First-principles data

According to r²SCAN, O₄SnTi (space group I4̄m2, tetragonal) (+1.5% equibiaxial strain in (001)) has an average volume per atom of 12.8 Å^3/atom.
At the GGA-PBEsol level, Ir₇NiTa₄ (space group C2/m, monoclinic) (+2% equibiaxial strain in (001)) shows an average volume per atom of 15.1 Å^3/atom.
At the GGA-PBEsol level, Cd₂KMg₂P₃ (space group R3̄m, rhombohedral) shows an average volume per atom of 23.2 Å^3/atom.
According to HSE06+D3(BJ), AgAlSSe (space group Pm, monoclinic) has an average volume per atom of 21.5 Å^3/atom.
At the r²SCAN level, Zr3Ta6B2C (space group C2/m) shows an average volume per atom of 16.8 Å^3/atom.
According to SevenNet-0+D3(BJ) (machine-learned potential), Mg₃S₅Se₂Zn₄ (space group R3m, rhombohedral) has an average volume per atom of 21.6 Å^3/atom.
According to GGA-PBEsol, TaTiSi4 (space group F222) has an average volume per atom of 14.0 Å^3/atom.
At the MS-PBEl level, In₃Ir₂Mg₃Pd (space group P6̄2m, hexagonal) shows an average volume per atom of 17.7 Å^3/atom.
At the PBEsol+D3(BJ) level, ordered Mg₀.₂₅Cd₀.₇₅S (space group P3m1, trigonal) (-1.5% [0001] uniaxial strain) shows an average volume per atom of 23.7 Å^3/atom.
At the vdW-DF level, Au₂KNaTe₂ (space group Amm2, orthorhombic) shows an average volume per atom of 34.0 Å^3/atom.
At the rev-vdW-DF2 level, HfGa7 (space group Fm-3m) shows an average volume per atom of 18.2 Å^3/atom.
According to PET-OMAD-S (machine-learned potential), stannite Ag₂S₄SiZn has an average volume per atom of 20.2 Å^3/atom.
According to PET-OMat-S (machine-learned potential), MoNiSi₂ (space group P4/nmm, tetragonal) has an average volume per atom of 13.2 Å^3/atom.
At the r²SCAN level, CdMgPbSe₄Zn (space group I4̄, tetragonal) shows an average volume per atom of 28.8 Å^3/atom.
According to GGA-PBEsol, ordered CdS₀.₆Te₀.₄ (space group C2, monoclinic) has an average volume per atom of 28.1 Å^3/atom.
At the GGA-PBEsol level, YZn2Ga (space group Amm2) shows an average volume per atom of 17.7 Å^3/atom.
At the HSE level, Ti3In (space group I4/mmm) (-1% uniaxial strain along [001]) shows an average volume per atom of 17.8 Å^3/atom.
According to rVV10, ordered WS₁.₅Se₀.₅ (space group Pm, monoclinic) has an average volume per atom of 19.3 Å^3/atom.
According to HSE, chalcopyrite CuInSe₂ (+1.6% equibiaxial strain in (110)) has an average volume per atom of 25.3 Å^3/atom. Experimentally, unstrained CuInSe2 (I-42d) has a volume of 24.26 Å³/atom (diffraction).
At the DFT-LDA level, Cu₂Sb₂Th (space group P3̄m1, trigonal) shows an average volume per atom of 22.2 Å^3/atom.
According to WC, In₂KSe₄Ta (space group I4̄2m, tetragonal) has an average volume per atom of 29.2 Å^3/atom.
According to GGA-PBEsol, ordered In₀.₂Ga₀.₈Sb (space group R3m, rhombohedral) (-1.2% equibiaxial strain in (0001)) has an average volume per atom of 29.2 Å^3/atom.
At the MS-PBEl level, AgAu₃Pd₆Sb₂ (space group Cm, monoclinic) (remark: doubtful: it relaxed to a cell whose proportions differ from the given one's by over 8%) shows an average volume per atom of 16.6 Å^3/atom.
At the GGA-PBEsol level, wurtzite BN (-3% [112̄0] uniaxial strain) shows an average volume per atom of 5.7 Å^3/atom. Experiment gives unstrained BN (F-43m) a volume of 5.91 Å³/atom (diffraction).
According to PET-OMat-S (machine-learned potential), ordered MgSe₀.₅Te₀.₅ (space group R3̄m, rhombohedral) (+0.5% [11̄00] uniaxial strain) has an average volume per atom of 23.8 Å^3/atom.
According to PET-MAD-S 1.6 (machine-learned potential), ZnSiN2 (space group P3m1) (at 6 GPa) has an average volume per atom of 10.1 Å^3/atom.
According to optB86b-vdW, fcc Ag has an average volume per atom of 17.1 Å^3/atom. Experiment gives it a volume of 16.87 Å³/atom (diffraction).
According to WC, FeB-type SiZr has an average volume per atom of 17.4 Å^3/atom. When it is measured, the volume is 17.41 Å³/atom (diffraction).
At the SG4 level, CSn₂ (space group I4̄m2, tetragonal) shows an average volume per atom of 21.3 Å^3/atom.
According to PET-MAD-S 1.6 (machine-learned potential), LaMgY (space group Cmcm, orthorhombic) has an average volume per atom of 31.3 Å^3/atom.
According to r2SCAN+rVV10, F₆NS₂Sb (space group C2/m, monoclinic) (P = 1 GPa) has an average volume per atom of 15.3 Å^3/atom.
At the SCAN+rVV10 level, AgAl₂CaGa (space group I4mm, tetragonal) shows an average volume per atom of 19.6 Å^3/atom.